- Ag2Li2TiS4 (space group I-42m): r2SCAN-L onset of strong absorption (10 per μm) 2.379 eV, reflectance at 589 nm 26.59 %, refractive index at 589 nm 3.128, extinction coefficient at 589 nm 0.034, refractive index at 193 nm 1.813, extinction coefficient at 193 nm 0.919
- AgNaIn2Te4 (space group I-42m), lattice fixed to that of AgCuIn2Te4: DFT-PBEsol onset of strong absorption (10 per μm) 1.539 eV, reflectance at 589 nm 27.80 %, refractive index at 589 nm 3.056, extinction coefficient at 589 nm 0.691, refractive index at 193 nm 1.379, extinction coefficient at 193 nm 2.206
- Ca2Si3O8 (space group C2/m), (001) in-plane biaxial strain of +0.5%: hybrid DFT (HSE06) onset of strong absorption (10 per μm) 8.017 eV, reflectance at 589 nm 6.670 %, refractive index at 589 nm 1.696, extinction coefficient at 589 nm 0.000, refractive index at 193 nm 1.870, extinction coefficient at 193 nm 0.001
- beta-Zn2P2O7: DFT-PBEsol onset of strong absorption (10 per μm) 5.966 eV, reflectance at 589 nm 8.782 %, refractive index at 589 nm 1.842, extinction coefficient at 589 nm 0.000, refractive index at 193 nm 2.258, extinction coefficient at 193 nm 0.281
- epsilon-FeSi: hybrid DFT (HSE06) onset of strong absorption (10 per μm) 2.251 eV, reflectance at 589 nm 40.14 %, refractive index at 589 nm 4.429, refractive index at 193 nm 2.727, extinction coefficient at 193 nm 2.111
- K3Ca2F7 (space group I4/mmm): evGW@r2SCAN onset of strong absorption (10 per μm) 11.94 eV, reflectance at 589 nm 1.981 %, refractive index at 589 nm 1.328, extinction coefficient at 589 nm 0.000, refractive index at 193 nm 1.361, extinction coefficient at 193 nm 0.000
- As4GeS8 (space group F-43m), at 3 GPa: DFT-PBEsol onset of strong absorption (10 per μm) 1.570 eV, reflectance at 589 nm 38.85 %, refractive index at 589 nm 4.228, extinction coefficient at 589 nm 0.570, refractive index at 193 nm 1.345, extinction coefficient at 193 nm 2.243
- AgAlSe2 (space group P-4m2), (001) in-plane biaxial strain of -1.5%: hybrid DFT (HSE06) onset of strong absorption (10 per μm) 3.812 eV, reflectance at 589 nm 19.42 %, refractive index at 589 nm 2.572, extinction coefficient at 589 nm 0.087, refractive index at 193 nm 2.345, extinction coefficient at 193 nm 1.539; vs expt.: unstrained AgAlSe2 (chalcopyrite, I-42d): refractive index = 2.47
- BaCdO2 (space group P4/nmm): DFT (LDA) onset of strong absorption (10 per μm) 2.736 eV, reflectance at 589 nm 18.75 %, refractive index at 589 nm 2.500, extinction coefficient at 589 nm 0.239, refractive index at 193 nm 1.829, extinction coefficient at 193 nm 1.256
- CsTaSb2O8 (space group C2/m): TASK onset of strong absorption (10 per μm) 4.862 eV, reflectance at 589 nm 7.521 %, refractive index at 589 nm 1.756, extinction coefficient at 589 nm 0.000, refractive index at 193 nm 1.970, extinction coefficient at 193 nm 0.754
- Cu2SiSe3 (space group Cc), +4.5% biaxial strain in the (100) plane, other dimensions held: DFT-PBEsol onset of strong absorption (10 per μm) 0.899 eV, reflectance at 589 nm 31.97 %, refractive index at 589 nm 3.155, extinction coefficient at 589 nm 1.135, refractive index at 193 nm 2.092, extinction coefficient at 193 nm 2.133
- Ag4C4N4Te3S (space group Pm), (001) in-plane biaxial strain of +1.5%: DFT-PBEsol onset of strong absorption (10 per μm) 2.644 eV, reflectance at 589 nm 19.86 %, refractive index at 589 nm 2.596, refractive index at 193 nm 1.695, extinction coefficient at 193 nm 1.059
- lonsdaleite Si: hybrid DFT (HSE06) onset of strong absorption (10 per μm) 3.166 eV, reflectance at 589 nm 31.75 %, refractive index at 589 nm 3.582, extinction coefficient at 589 nm 0.001, refractive index at 193 nm 1.354, extinction coefficient at 193 nm 3.083; vs expt.: Si (Fd-3m): refractive index = 3.42 (infrared)
- Al2SeSCl2 (space group Pm), -2.4% [010] uniaxial strain: TASK onset of strong absorption (10 per μm) 6.278 eV, reflectance at 589 nm 9.051 %, refractive index at 589 nm 1.861, extinction coefficient at 589 nm 0.000, refractive index at 193 nm 2.547, extinction coefficient at 193 nm 0.169
- SrAg2SnS3Se (space group P2): evGW0@r2SCAN onset of strong absorption (10 per μm) 2.890 eV, reflectance at 589 nm 21.65 %, refractive index at 589 nm 2.740, extinction coefficient at 589 nm 0.021, refractive index at 193 nm 2.346, extinction coefficient at 193 nm 1.690
- SO3 (space group P2_1/c), (001) in-plane biaxial strain of +3%: DD-RSH-CAM onset of strong absorption (10 per μm) 11.47 eV, reflectance at 589 nm 4.137 %, refractive index at 589 nm 1.511, extinction coefficient at 589 nm 0.000, refractive index at 193 nm 1.579, extinction coefficient at 193 nm 0.000
- SiO2 (space group P6_322): hybrid DFT (HSE06) onset of strong absorption (10 per μm) 9.686 eV, reflectance at 589 nm 2.799 %, refractive index at 589 nm 1.402, extinction coefficient at 589 nm 0.000, refractive index at 193 nm 1.475, extinction coefficient at 193 nm 0.000; vs expt.: SiO2 (quartz, P3121): refractive index = 1.544 (at 589 nm, birefringent)
- Cu2CdSiS2Te2 (space group C2): HSE12 onset of strong absorption (10 per μm) 2.963 eV, reflectance at 589 nm 25.64 %, refractive index at 589 nm 3.046, extinction coefficient at 589 nm 0.117, refractive index at 193 nm 2.232, extinction coefficient at 193 nm 1.867
- beta-BeO, (100) in-plane biaxial strain of +2%: DD-RSH-CAM onset of strong absorption (10 per μm) 11.59 eV, reflectance at 589 nm 4.889 %, refractive index at 589 nm 1.568, extinction coefficient at 589 nm 0.000, refractive index at 193 nm 1.631, extinction coefficient at 193 nm 0.000; vs expt.: unstrained BeO (hexagonal, P63mc): refractive index = 1.72 (at 589 nm)
- ZnBe2S3 (space group Cc): DFT-PBEsol onset of strong absorption (10 per μm) 4.399 eV, reflectance at 589 nm 19.51 %, refractive index at 589 nm 2.582, extinction coefficient at 589 nm 0.000, refractive index at 193 nm 3.187, extinction coefficient at 193 nm 2.475
- TlAlW2O8 (space group P-3m1): DFT (r2SCAN) onset of strong absorption (10 per μm) 5.153 eV, reflectance at 589 nm 10.89 %, refractive index at 589 nm 1.985, extinction coefficient at 589 nm 0.000, refractive index at 193 nm 2.096
- RbMgBiCl6 (space group P312), at 3 GPa: hybrid DFT (HSE06) onset of strong absorption (10 per μm) 5.130 eV, reflectance at 589 nm 8.885 %, refractive index at 589 nm 1.849, extinction coefficient at 589 nm 0.000, refractive index at 193 nm 2.482, extinction coefficient at 193 nm 0.648
- 4H-ZnS (space group P6_3mc): hybrid DFT (HSE06) onset of strong absorption (10 per μm) 4.790 eV, reflectance at 589 nm 15.45 %, refractive index at 589 nm 2.296, extinction coefficient at 589 nm 0.000, refractive index at 193 nm 2.998, extinction coefficient at 193 nm 1.158; vs expt.: ZnS (F-43m): refractive index = 2.364 (at 600 nm, minimum deviation in a prism)
- PbB2O4 (space group Cccm): DD-r2SCANH onset of strong absorption (10 per μm) 5.250 eV, reflectance at 589 nm 9.111 %, refractive index at 589 nm 1.865, extinction coefficient at 589 nm 0.000, refractive index at 193 nm 2.177, extinction coefficient at 193 nm 0.354